crystal, space group, case, experiment, theory, remark, result
trigonal ordered WS0.5Se1.5, "P3m1, #156", "neutral missing selenium atom (v_Se) (site 2 of 3), periodic cell with 24 atoms", -, HSEsol, -, theoretical max. energy gap near EF 1.053 eV; theoretical energy separation between the highest filled and lowest empty states 1.053 eV
2H-WS2, -, "neutral missing sulfur atom (v_S), periodic cell with 24 atoms", "undoped WS2 (P63/mmc): band gap 1.4 eV (indirect, bulk)", HSE06@PBE, -, theoretical max. energy gap near EF 0.943 eV; theoretical energy separation between the highest filled and lowest empty states 0.943 eV
monoclinic H4SnN2F2, "C2/m, #12", "neutral missing tin atom (v_Sn), periodic cell with 36 atoms", -, rev-vdW-DF2, -, theoretical max. energy gap near EF 1.484 eV; theoretical energy separation between the highest filled and lowest empty states 0.293 eV
Sr4CaCl10, Immm, -, -, PBEsol, -, theoretical max. energy gap near EF 5.167 eV; theoretical energy separation between the highest filled and lowest empty states 5.167 eV
wurtzite Si0.5Ge0.5, -, -, "Si0.5Ge0.5 (alloy, amorphous): optical gap 1.45 eV (film, hydrogenated a-Si,Ge:H, about 50 at.% Ge, glow discharge, Tauc plot)", PBEsol, -, theoretical max. energy gap near EF 0.351 eV; theoretical energy separation between the highest filled and lowest empty states 0.351 eV
orthorhombic Zn4SSeTe2, "Amm2, #38", "neutral missing zinc atom (v_Zn) (next to 2 S and 2 Te), periodic cell with 32 atoms", -, LDA, -, theoretical max. energy gap near EF 0.967 eV; theoretical energy separation between the highest filled and lowest empty states 0.000 eV
trigonal Sc2InN3, "P-3m1, #164", "neutral indium-on-scandium antisite defect (In_Sc) (site 3 of 3), periodic cell with 48 atoms", -, HSE03, -, theoretical max. energy gap near EF 1.612 eV; theoretical energy separation between the highest filled and lowest empty states 1.612 eV
trigonal Al2BAs3, "P3m1, #156", -, -, PBE0@PBE, -, theoretical max. energy gap near EF 1.856 eV; theoretical energy separation between the highest filled and lowest empty states 1.856 eV
cubic Mg2SiO4, "Fd-3m, #227", -, "Mg2SiO4 (forsterite, Pnma): band gap 8.8 eV (298 K, approximate value)", HSEsol, -, theoretical max. energy gap near EF 6.840 eV; theoretical energy separation between the highest filled and lowest empty states 6.840 eV
HfTi2VO8, P2, "La substituting for Hf, 1 in 4", -, B3LYP, doubtful, theoretical max. energy gap near EF 1.053 eV
rhombohedral MnO, "R-3m, #166", "neutral oxygen interstitial (O_i), periodic cell with 28 atoms", undoped MnO (Fm-3m): band gap 3.6 eV, r2SCAN, doubtful, theoretical max. energy gap near EF 0.948 eV
willemite-II Si3N4, I-43d, -, Si3N4 (amorphous): band gap 5.0 eV (stoichiometric), PBE, -, theoretical max. energy gap near EF 4.115 eV; theoretical energy separation between the highest filled and lowest empty states 4.115 eV
orthorhombic Te6O11Br2, "Cmcm, #63", "tellurium-site bismuth (Bi_Te) (3-fold site), 1/12 substitution", -, PBE+D3(BJ), -, theoretical max. energy gap near EF 2.883 eV; theoretical energy separation between the highest filled and lowest empty states 0.000 eV
cubic SrTiO3, -, "titanium-site bismuth (Bi_Ti), 1/8 substitution", "undoped SrTiO3 (cubic perovskite, Pm-3m): band gap 3.2 eV", HSE06, "doubtful: the k-mesh, or the interpolation on it, may be too coarse", theoretical max. energy gap near EF 1.536 eV; net spin magnetization integrated over the cell 0.000 μB; largest single-site spin moment (m_max) 0.000 μB
tetragonal MnAl2O4, "I41/amd, #141", "aluminum-site gallium (Ga_Al), 1/8 substitution", -, HSEsol, -, theoretical max. energy gap near EF 4.063 eV; theoretical energy separation between the highest filled and lowest empty states 4.063 eV; net spin magnetization integrated over the cell 0.000 μB; largest single-site spin moment (m_max) 4.026 μB
trigonal ordered In0.5Ga0.5As, "P3m1, #156", "neutral arsenic interstitial (As_i), periodic cell with 36 atoms", "In0.5Ga0.5As (alloy): band gap 0.8 eV (polycrystal, 100 K, direct, n = 5e16 to 2.5e18 cm-3, photoconductivity)", HSE06, doubtful, theoretical max. energy gap near EF 0.255 eV; theoretical energy separation between the highest filled and lowest empty states 0.255 eV; net spin magnetization integrated over the cell 1.008 μB
trigonal SnSi5C6, "P3m1, #156", "neutral carbon-on-silicon antisite defect (C_Si) (site 4 of 5), periodic cell with 36 atoms", -, SCAN, -, theoretical max. energy gap near EF 0.856 eV; theoretical energy separation between the highest filled and lowest empty states 0.856 eV
GeSSe, -, ultrathin sheet, -, PBEsol, doubtful: the result may have an error that comes from the set-up or the analysis, theoretical max. energy gap near EF 0.568 eV
trigonal Al2GaB3N3P3, "P31m, #157", -, -, MS2, -, theoretical max. energy gap near EF 0.368 eV; theoretical energy separation between the highest filled and lowest empty states 0.368 eV
LuAl3O6, R3, "neutral Al vacancy (site 2 of 3), 40-atom cell", -, PBE, -, theoretical max. energy gap near EF 4.670 eV; theoretical energy separation between the highest filled and lowest empty states 0.000 eV
Al3PSb2, Cm, -, -, PBEsol, -, theoretical max. energy gap near EF 0.779 eV; theoretical energy separation between the highest filled and lowest empty states 0.779 eV
tetragonal MgSc2S4, "I41/amd, #141", -, "MgSc2S4 (Fd-3m): band gap 3.0 eV (powder, 300 K, optical)", revPBE, -, theoretical max. energy gap near EF 1.640 eV; theoretical energy separation between the highest filled and lowest empty states 1.640 eV
monoclinic ordered Si0.5Ge2.5N4, "Pm, #6", "germanium-site antimony (Sb_Ge) (site 5 of 5), 1/10 substitution", -, PBEsol, -, theoretical max. energy gap near EF 1.689 eV; theoretical energy separation between the highest filled and lowest empty states 0.000 eV
BiSi2NbO8, I-4m2, "N substituting for O (2-fold site), 1 in 24", -, PBE, -, theoretical max. energy gap near EF 0.988 eV; theoretical energy separation between the highest filled and lowest empty states 0.000 eV